Al4GaIn3Sb8 in #6 by HSE06 -> calculated largest spacing between adjacent energy levels near the Fermi level 0.946 eV, calculated occupied-unoccupied gap 0.946 eV
ScSe2, Y_Sc center in a sheet, 1 out of 12 by PBEsol -> calculated largest spacing between adjacent energy levels near the Fermi level 1.564 eV, calculated occupied-unoccupied gap 1.564 eV
AlGa3N4 in #160 by r2SCAN -> calculated largest spacing between adjacent energy levels near the Fermi level 2.615 eV, calculated occupied-unoccupied gap 2.615 eV [observed: Al0.25Ga0.75N (alloy): optical gap = 4.2 eV (film, nanostructure, 10 K, approximate absorption edge, waveguide layer in GaN quantum dot heterostructure, photoluminescence excitation)]
Bi2LaLi2Na in #12 by HSE06 -> calculated largest spacing between adjacent energy levels near the Fermi level 0.447 eV, calculated occupied-unoccupied gap 0.447 eV
Sb2Se2Te in #160, Ni_Sb center (next to 3 Se and 3 Te), 1 out of 14 by r2SCAN (remark: doubtful: the moment doesn't fit the electron count, so bands are partly filled on this k-mesh) -> calculated largest spacing between adjacent energy levels near the Fermi level 0.577 eV, calculated occupied-unoccupied gap 0.000 eV
CuInTe2 (copper indium telluride) in #122, Pb_Cu center, 1 out of 8 by HSE06 -> calculated largest spacing between adjacent energy levels near the Fermi level 0.640 eV, calculated occupied-unoccupied gap 0.000 eV [observed: undoped CuInTe2 (I-42d): band gap = 0.95 eV]
Pb4Se5Sn2Te in #156, neutral Vac_Pb center (site 2 of 4), supercell size: 36 atoms by HSE06 -> calculated largest spacing between adjacent energy levels near the Fermi level 0.532 eV
LaN2OTa in #26, Lu_La center (8-fold site), 1 out of 8 by HSE06 -> calculated largest spacing between adjacent energy levels near the Fermi level 2.068 eV, calculated occupied-unoccupied gap 2.068 eV [observed: undoped LaN2OTa (alloy, C2/m): band gap = 1.9 eV (optical measurement)]
Al2GaPSb2 in #8 by LDA -> calculated largest spacing between adjacent energy levels near the Fermi level 0.685 eV, calculated occupied-unoccupied gap 0.685 eV
Cl6LiSbTl2 in #12, Ti_Sb center, 1 out of 4 by HSE06+SOC -> calculated largest spacing between adjacent energy levels near the Fermi level 2.910 eV, calculated occupied-unoccupied gap 2.910 eV, net magnetic moment of the simulation cell (spin only) 0.999 Bohr magnetons, largest single-site spin moment (m_max) 0.896 Bohr magnetons, maximum absolute m_orb over all atomic sites 0.031 Bohr magnetons
In3GaAl2P6 in Cm by WC -> calculated largest spacing between adjacent energy levels near the Fermi level 1.202 eV, calculated occupied-unoccupied gap 1.202 eV
Mg3S5Te3Zn5 in #156, As_S center (site 5 of 5), 1 out of 15 by mBEEF -> calculated largest spacing between adjacent energy levels near the Fermi level 1.316 eV, calculated occupied-unoccupied gap 0.000 eV
Cd5S3Se2 in #8 by HSE06 -> calculated largest spacing between adjacent energy levels near the Fermi level 1.709 eV, calculated occupied-unoccupied gap 1.709 eV
S8Sn3Zr in #156, As_S center (site 4 of 8), 1 out of 24 by HSE06+D3(BJ) (remark: doubtful: a hybrid seldom loses a moment, so this one has probably kept a false state from its start) -> calculated largest spacing between adjacent energy levels near the Fermi level 1.140 eV, calculated occupied-unoccupied gap 0.000 eV, net magnetic moment of the simulation cell (spin only) 0.000 Bohr magnetons, largest single-site spin moment (m_max) 0.000 Bohr magnetons
MgCd2HgSe4 in I-42m by HSE06 -> calculated largest spacing between adjacent energy levels near the Fermi level 1.579 eV, calculated occupied-unoccupied gap 1.579 eV
As3CsMg2Zn2 in #115, K_Cs center, 1 out of 4 by HISS -> calculated largest spacing between adjacent energy levels near the Fermi level 1.777 eV, calculated occupied-unoccupied gap 1.777 eV
Ag2BeS4Sn in #121 by r2SCAN -> calculated largest spacing between adjacent energy levels near the Fermi level 0.792 eV, calculated occupied-unoccupied gap 0.792 eV
O6Sc3V in #148, Hf_V center (site 2 of 2), 1 out of 4 by WC -> calculated largest spacing between adjacent energy levels near the Fermi level 2.913 eV, calculated occupied-unoccupied gap 0.000 eV
orthorhombic BeSiN2 in Pna21, Ge substituting for Be, 1 in 8 by HSE06 -> calculated largest spacing between adjacent energy levels near the Fermi level 2.892 eV, calculated occupied-unoccupied gap 2.349 eV
α-triphosphorus pentanitride in #15 by TPSSh -> calculated largest spacing between adjacent energy levels near the Fermi level 4.670 eV, calculated occupied-unoccupied gap 4.670 eV [observed: P3N5 (amorphous): optical gap = 5.1 eV (film, approximate value)]
Bi3O7Sb in #2, Mg_Bi center (6-fold site), 1 out of 12 by r2SCAN -> calculated largest spacing between adjacent energy levels near the Fermi level 2.522 eV, calculated occupied-unoccupied gap 0.286 eV [observed: undoped Bi3O7Sb (P-1): band gap = 2.71 eV (powder, UV-vis diffuse reflectance)]
Cu2Al2Se3Te in C2, P substituting for Se (site 2 of 2), 1 in 12 by rev-vdW-DF2 -> calculated largest spacing between adjacent energy levels near the Fermi level 0.906 eV, calculated occupied-unoccupied gap 0.000 eV
ZrS2 (zirconium disulfide) in #186, Se_S center (site 1 of 2), 1 out of 16 by LDA -> calculated largest spacing between adjacent energy levels near the Fermi level 0.791 eV, calculated occupied-unoccupied gap 0.791 eV [observed: undoped ZrS2 (C6, P-3m1): band gap = 1.68 eV (indirect)]
weberite-type calcium pyroantimonate by HSE06 -> calculated largest spacing between adjacent energy levels near the Fermi level 3.851 eV, calculated occupied-unoccupied gap 3.851 eV [observed: band gap = 3.9 eV (weberite)]
CdCs2S2 in #72 by HSE06 -> calculated largest spacing between adjacent energy levels near the Fermi level 3.267 eV, calculated occupied-unoccupied gap 3.267 eV
MgHfO3 in R-3, neutral Hf vacancy, 40-atom cell by M11 -> calculated largest spacing between adjacent energy levels near the Fermi level 3.765 eV, calculated occupied-unoccupied gap 0.000 eV, net magnetic moment of the simulation cell (spin only) 4 Bohr magnetons, largest single-site spin moment (m_max) 0.693 Bohr magnetons
InGaSb2 in Pmc21, Al substituting for In, 1 in 8 by HSE06 -> calculated largest spacing between adjacent energy levels near the Fermi level 0.481 eV, calculated occupied-unoccupied gap 0.481 eV [observed: undoped Ga0.5In0.5Sb (alloy, F-43m): band gap = 0.34 eV]
rock-salt gallium nitride by PBE0 -> calculated largest spacing between adjacent energy levels near the Fermi level 2.675 eV, calculated occupied-unoccupied gap 2.675 eV [observed: GaN (P63mc): band gap = 3.39 eV (300 K)]
weberite-type Na2O7Te2 by HSE06 -> calculated largest spacing between adjacent energy levels near the Fermi level 2.615 eV, calculated occupied-unoccupied gap 2.615 eV
cubic pyrochlore calcium pyrotantalate, H_O center (next to 4 Ca), 1 out of 28 by HSE06 -> calculated largest spacing between adjacent energy levels near the Fermi level 4.283 eV, calculated occupied-unoccupied gap 0.000 eV
scheelite lutetium orthovanadate by HSE06 -> calculated largest spacing between adjacent energy levels near the Fermi level 4.176 eV, calculated occupied-unoccupied gap 4.176 eV [observed: LuVO4 (I41/amd): band gap = 3.8 eV (single crystal)]
Rb2Sb2SSe3 in P1, P substituting for Se (site 1 of 3), 1 in 12 by HSE06 -> calculated largest spacing between adjacent energy levels near the Fermi level 1.261 eV, calculated occupied-unoccupied gap 0.894 eV, net magnetic moment of the simulation cell (spin only) 1 Bohr magnetons, largest single-site spin moment (m_max) 0.305 Bohr magnetons